- Zr3Si3N8 (P-6): HSE06@PBE calculated band gap 3.29 eV
- Ag5SbS4 (Cmc21), -1% biaxial strain in the (010) plane: PBEsol volume 19.8 Å³/atom [experimental value: unstrained Ag5SbS4 (Cmc21): volume 20.87 Å³/atom (diffraction)]
- LuGaO3 (P63/mmc), +0.5% biaxial strain in the (0001) plane: PBEsol strain normal to the (0001) plane -0.579 %
- chromium iron chloride CrFeCl4 (Cm): LDA magnetic moment 1.31 μB/atom